First-principles data

1. HfZrO4 (space group P-4m2), +0.8% uniaxial strain along [001]: PBE calculated smallest direct gap 4.350 eV
2. TiH2 (space group I4/mmm), on the lattice of ZrH2: SevenNet-l3i5 (machine-learned potential) bulk modulus 57 GPa [expt.: unstrained TiH2 (phase not stated): bulk modulus = 142 GPa]
3. CdI2-type HfSe2: r2SCAN calculated band gap 0.6 eV [expt.: band gap = 1.13 eV (1T octahedral layered)]
4. face-centered cubic Ta: revPBE volume 19 Å³ per atom [expt.: Ta (P-421m): volume = 18.34 Å³/atom (diffraction)]